{"compound": "rhombohedral Cu2O", "space_group": "R-3m, no. 166", "method": "PBEsol", "remark": "without LO-TO splitting", "highest zone-center phonon frequency [cm-1]": 679, "lab value": "Cu2O (Pn-3m): highest zone-centre phonon 79 meV, or 637 cm⁻¹ (Γ4- (Γ15-) mode)"}
{"compound": "orthorhombic MoO6W", "space_group": "Amm2, no. 38", "system": "+1% biaxial strain in the (001) plane", "method": "HSE06@PBE", "calculated band gap [eV]": 2.87}
{"compound": "cubic BaO6SnSrZr", "space_group": "F-43m, no. 216", "method": "PBEsol", "mean electron effective mass [m_e]": 0.39}
{"compound": "rhombohedral NbO6Sc2Sr", "space_group": "R32, no. 155", "system": "at 3 GPa", "method": "r2SCAN+SOC", "volume [Å³/atom]": 12.4}
{"compound": "wurtzite ZnS", "space_group": "P63mc", "method": "PBEsol", "bulk modulus [GPa]": 79, "lab value": "bulk modulus 76 GPa (single crystal)"}
{"compound": "rhombohedral MgSe3Te2Zn4", "space_group": "R3m, no. 160", "method": "PET-OMat-S (machine-learned potential)", "bulk modulus [GPa]": 47}
{"compound": "tetragonal Cu2In2SbSn", "space_group": "P-4m2, no. 115", "system": "+4.5% biaxial strain in the (001) plane", "method": "RPBE", "density of states within about 0.2 eV of the Fermi level [states/eV per atom]": 0.369}
{"compound": "monoclinic AlCu4In3O8", "space_group": "P2/m, no. 10", "system": "at 6 GPa", "method": "r²SCAN", "mean electron effective mass [m_e]": 0.52}